DFT results

TaPt5 (Cmmm), (100) slab, 9.8 Å thick by HSE12 (remark: doubtful: it includes the strain energy of another functional's geometry) => surface energy γ 2.4 J/m²
Rb2KNbO4 (I-42m) by r2SCAN => lattice parameter a 5.698 Å, unit cell dimension c 11.56 Å
Co5NiGa6 (Cmmm) by PBEsol => electronic DOS in a window of about ±0.4 eV centered on the Fermi energy 0.575 states/eV per atom, DOS spin polarization near EF 12.48 %, Voigt–Reuss–Hill shear modulus 54.89 GPa, Hill-averaged Young's modulus 150.4 GPa, maximum local spin moment 0.379 Bohr magnetons, ν (Hill average) 0.370
PdNiIn2Bi (P3m1), In(Pd)^0 defect, vs. pure elements, 30 atoms/cell by HSE06 (remark: doubtful: it includes the strain energy of another functional's geometry) => E_f 2.2 eV
BeO (P6_3/m), O(i)^0 defect, 36-site supercell by HSE06 => calculated largest gap near EF 7.548 eV, calculated highest occupied to lowest unoccupied eigenvalue gap 7.548 eV [observed: undoped BeO (wurtzite, P63mc): band gap 10.6 eV]
GaAl3As4 (P3m1), neutral Ga-on-As antisite (site 7 of 8), 64-atom cell, from the pure elements by r2SCAN (remark: doubtful) => E_f 3.1 eV
TaPd3 (P2_1/m) by PBEsol => E_form -0.5 eV per atom [observed: TaPd3 (I4/mmm): formation enthalpy -144.4 kJ/mol (direct synthesis calorimetry at 1473 K)]
SrPdZnSn2, (100) film, ≈9-Å-thick layer, indices in the ordered crystal's lattice basis by HSE12s+SOC => calculated energy band gap 0.0 eV
ordered BaSe0.25Te0.75 (Pmmm), As(Te) defect (site 2 of 2), 1 in every 12 substituted by GW (G₀W₀@r2SCAN) (remark: doubtful) => calculated largest gap near EF 1.081 eV
Ga3Al3As2Sb4 (P3m1), B substituting for Ga (site 2 of 3), 1 in 12 by HISS => calculated largest gap near EF 0.520 eV, calculated highest occupied to lowest unoccupied eigenvalue gap 0.520 eV
Mn6Co5Ge (Cmmm) by PET-OMat-S (machine-learned potential) => E_form -0.1 eV per atom
Mg7In2 (P-31m), (10-10) slab, 9.5 Å thick by PBEsol => surface energy γ 0.7 J/m²